Calculated properties

γ′-Pt3Al (+1.6% (001) biaxial strain, out-of-plane dimension fixed) was studied in MEAM (force field), where its total energy per atom referenced to zero strain equals 12.94 meV/atom and its mean biaxial stress (tension positive) equals 8.536 GPa.
tetragonal Co1 Ni1 (space group P4/nmm) was studied in EAM (force field), where its volume equals 11.0 Å3/atom.
Within DFT (PBEsol), trigonal C2 Mo1 Ti1 (space group P-3m1) is found to have a computed energy gap of 0.00 eV.
cubic Ga1 N4 Y3 (space group Pm-3m) was studied in DFT (PBE) (remark: doubtful: it includes the strain energy of another functional's geometry), where its E_f equals -1.15 eV atom⁻¹.
Within DFT-LDA, rhombohedral ordered MgS0.2Se0.8 (space group R3m) is found to have an E_f of -1.22 eV atom⁻¹.
Within DFT (PBEsol), GaAl3O6 (space group R3) (+1.5% biaxial strain in the (11-20) plane) is found to have a unit cell dimension a of 4.875 angstrom, a unit-cell edge length c of 13.32 angstrom, a calculated density of 4.538 g/cm³, an average distance from each atom to its closest neighbor of 1.878 angstrom, a shortest Al–X distance (X in the first shell) of 1.864 angstrom and a largest Al–ligand distance in the first coordination shell of 2.018 angstrom.
trigonal ordered In0.375Ga0.625Sb (space group P3m1) was studied in PET-MAD-S 1.6 (machine-learned potential), where its polycrystalline shear modulus in the Voigt-Reuss-Hill approximation equals 25.80 GPa, its modulus of elasticity (Hill average) equals 65.07 GPa, its elastic stiffness c11 equals 82.30 GPa, its elastic stiffness c12 equals 29.32 GPa, its elastic stiffness c13 equals 21.73 GPa and its elastic stiffness c33 equals 98.14 GPa.
Within DFT (PBE), TiSiO4 (space group F-43m) is found to have an average electron effective mass of 3.79 m_0.
Within SCAN, monoclinic ordered Si0.5Sn0.5 (space group Cm) is found to have an electronic density of states near the Fermi level (within about 0.2 eV) of 0.033 states/eV per atom.
SrCd2As2 (space group P-3m1) (+1.2% biaxial strain in the (0001) plane) was studied in PET-MAD-S 1.6 (machine-learned potential) (remark: without LO-TO splitting), where its maximum zone-center phonon frequency (no LO-TO splitting) equals 158 cm^-1.
Within DFT (PBEsol), rhombohedral ordered Sn0.3Ge0.7 (space group R3m) (+1.5% equibiaxial strain in (0001)) is found to have a volume of 27.5 Å3/atom.
Within DFT-LDA, trigonal B1 In1 N1 Sb1 (space group P3m1) is found to have an E_f of 0.02 eV atom⁻¹.
hexagonal nickel monosilicide (NiSi) (space group P63/mmc) (initialized in the wurtzite phase) was studied in RPBE, where its electronic density of states near the Fermi level (within about 0.2 eV) equals 0.560 states/eV per atom, its Fermi-surface average of vF equals 6.429 10⁵ m/s and its ΔE relative to P213 equals 431.9 meV/atom.
Within MACE-MPA-0 (machine-learned potential), orthorhombic cobalt diantimonide (-3% equibiaxial strain in (010)) is found to have a total energy per atom referenced to zero strain of 21.96 meV/atom and a mean biaxial stress (tension positive) of -5.845 GPa.
Experiment gives unstrained TiO2 (anatase, I41/amd) an electronic permittivity of 6.25 (at 600 nm) and a refractive index of 2.52. anatase TiO2 (space group I41/amd) (-0.5% uniaxial strain along [110]) was studied in DFT (PBE), where its lowest zone-centre optic mode frequency (negative when imaginary) equals 121.1 cm^-1, its direction-averaged optical dielectric constant equals 6.710 and its direction-averaged n(0) equals 2.590.
Within PET-OMAD-S+D3(BJ) (machine-learned potential), orthorhombic B1 Br4 Na1 (space group Cmcm) is found to have a volume of 26.4 Å3/atom.
Experimentally, ZnSe (P63mc) has a band gap of 2.8 eV (wurtzite, 0 K, direct). wurtzite zinc(II) selenide was studied in r2SCAN+D3(BJ), where its computed lowest direct band-gap energy E_dir equals 1.988 eV.
Within DFT (r2SCAN), trigonal ordered Si0.5Ge0.25Sn0.25 (space group P3m1) (-4.5% equibiaxial strain in (0001)) is found to have an electronic density of states near the Fermi level (within about 0.2 eV) of 0.266 states/eV per atom, a total energy per atom referenced to zero strain of 40.40 meV/atom and a mean biaxial stress (tension positive) of -6.425 GPa.
When Ge (Fd-3m) is measured, the shear modulus is 54.8 GPa, the Young's modulus is 131.6 GPa (isotropic aggregate from single-crystal data), the C11 is 129.2 GPa (single crystal, 273 K, high purity), the C12 is 48 GPa (single crystal, 300 K) and the C44 is 67.1 GPa (at room temperature, by ultrasonic waves, on a single crystal). germanium (Ge) was studied in DFT (PBEsol), where its electronic density of states near the Fermi level (within about 0.2 eV) equals 0.018 states/eV per atom, its polycrystalline shear modulus in the Voigt-Reuss-Hill approximation equals 47.47 GPa, its modulus of elasticity (Hill average) equals 115.7 GPa, its elastic stiffness c11 equals 115.3 GPa, its elastic stiffness c12 equals 45.12 GPa and its elastic stiffness c44 equals 58.14 GPa.
As measured, SnS (Pnma) has a shear modulus of 14.5 GPa (ultrasonic pulse echo), a Young's modulus of 39.6 GPa (ultrasonic pulse echo), a Poisson's ratio of 0.251 (polycrystal, 97% dense, ultrasonic longitudinal and transverse speeds), a longitudinal speed of sound of 3715 m/s (ultrasonic pulse echo), a transverse speed of sound of 1701 m/s (ultrasonic pulse echo) and a Debye temperature of 300 K (orthorhombic layer, calorimetric, three-dimensional Debye fit over narrow temperature range). Within PET-MAD-S 1.6 (machine-learned potential), orthorhombic tin(II) sulfide (SnS) (space group Pnma) is found to have a polycrystalline shear modulus in the Voigt-Reuss-Hill approximation of 16.05 GPa, a modulus of elasticity (Hill average) of 39.88 GPa, a Poisson's ratio from the Hill-averaged bulk and shear moduli of 0.242, a longitudinal sound speed in the polycrystalline material of 3.090 km/s, a polycrystalline transverse sound velocity of 1.802 km/s and an elastic-constant Debye temperature TD of 202.6 K.
Within DFT (PBEsol), rhombohedral Hf4 Si5 W1 (space group R-3m) (under 6 GPa) is found to have a volume of 17.2 Å3/atom.
Within PBE+U, orthorhombic Eu2 O5 Sc2 (space group Ima2) is found to have a unit cell dimension a of 15.72 angstrom, a lattice parameter b of 6.001 angstrom and a unit-cell edge length c of 5.800 angstrom.
orthorhombic ordered Hf0.75Zr0.25O2 (space group Pmm2) (ε_[010] = +1%, uniaxial) was studied in DFT (PBE), where its volume equals 11.3 Å3/atom.
Within PET-OMat-S (machine-learned potential), hexagonal Co1 Ir1 (space group P63/mmc) (+2.4% equibiaxial strain in (0001)) (remark: not the ground state) is found to have a total energy per atom referenced to zero strain of 22.65 meV/atom and a mean biaxial stress (tension positive) of 11.27 GPa.